Simulation summary

[r²SCAN+U] La₂MnPdO₆ [No. 14]: E_form = -2.62 eV atom⁻¹
[r²SCAN+rVV10] PdRhS2I2 [C2/m]: E_form = -0.38 eV atom⁻¹
[r²SCAN] rock-salt europium monoxide: E_form = -3.03 eV atom⁻¹; vs observed: formation enthalpy = -3.146 eV/atom (powder, 298 K, solution microcalorimetry in HCl)
[r²SCAN] Au₄IrO₄ [No. 87]: E_form = 0.03 eV atom⁻¹
[r²SCAN+U] Li₅V₃O₈ [No. 5]: E_form = -2.46 eV atom⁻¹
[r²SCAN+U+rVV10] CsFe₂Cl₇ [No. 139]: E_form = -1.22 eV atom⁻¹
[r²SCAN] K₄O(O₂) [No. 12]: E_form = -1.17 eV atom⁻¹
[r²SCAN] FeSbTe [No. 14]: E_form = 0.02 eV atom⁻¹
[r²SCAN+rVV10] Fe2P-type barium iodide: E_form = -2.10 eV atom⁻¹; vs observed: BaI2 (Pnma): formation enthalpy = -602 kJ/mol, or -2.08 eV/atom (298 K)
[r²SCAN+rVV10] BiIO₄ [No. 12]: E_form = -0.78 eV atom⁻¹
[r²SCANh] LuBO₃ (lutetium borate) [No. 36]: E_form = -3.17 eV atom⁻¹
[HSE06] KCuHfSe₃ [No. 63]: E_form = -1.28 eV atom⁻¹
[r²SCAN] Ca₂Mo₃O₈ [No. 160]: E_form = -2.54 eV atom⁻¹
[r²SCAN] PtCu₃Zn₄ [No. 139]: E_form = -0.25 eV atom⁻¹
[GGA-PBE] fluorite-type silica [No. 225]: E_form = -1.50 eV atom⁻¹; vs observed: SiO2 (alpha quartz, P3121): formation enthalpy = -910.94 kJ/mol
[vdW-DF3-opt2] Janus PtSeS [No. 156]: E_form = -0.39 eV atom⁻¹
[r²SCAN] NaU₂Cl₆ [No. 147]: E_form = -2.09 eV atom⁻¹
[r²SCAN] NaTiO₂F [No. 62]: E_form = -3.05 eV atom⁻¹
[r²SCAN] UAsP [No. 129]: E_form = -0.96 eV atom⁻¹
[GGA-PBE] Li₂TcO₃ [No. 12]: E_form = -1.77 eV atom⁻¹
[r²SCAN] CsCuSe₃ [No. 15]: E_form = -0.51 eV atom⁻¹
[r²SCAN+rVV10] TaMoS [No. 129]: E_form = -0.57 eV atom⁻¹
[r²SCAN+rVV10] Sr₂CaSnSe₄ [No. 65]: E_form = -1.85 eV atom⁻¹
[GGA-PBE] V₇Pd [No. 229]: E_form = -0.06 eV atom⁻¹
[GGA-PBE] Tc₂N [No. 58], without spin polarization: E_form = 0.08 eV atom⁻¹
[r²SCAN] Na2ReN3 [Cmc21]: E_form = -0.41 eV atom⁻¹
[GGA-PBEsol] BaAgP [No. 194]: E_form = -0.78 eV atom⁻¹
[r²SCAN] Mg₂MnH₇ [No. 44]: E_form = -0.18 eV atom⁻¹
[HSE06] BaSiF₆ (barium hexafluorosilicate) [No. 166]: E_form = -3.71 eV atom⁻¹; vs observed: formation enthalpy = -2894 kJ/mol (298 K)
[r²SCAN+U] Ca₅Ti₅Ge₂F₃₈ [No. 2]: E_form = -3.64 eV atom⁻¹
[r²SCAN] YbBiO₄ [No. 13]: E_form = -2.02 eV atom⁻¹
[optB86b-vdW] ordered AuI₁.₅Br₀.₅ [No. 2]: E_form = 0.00 eV atom⁻¹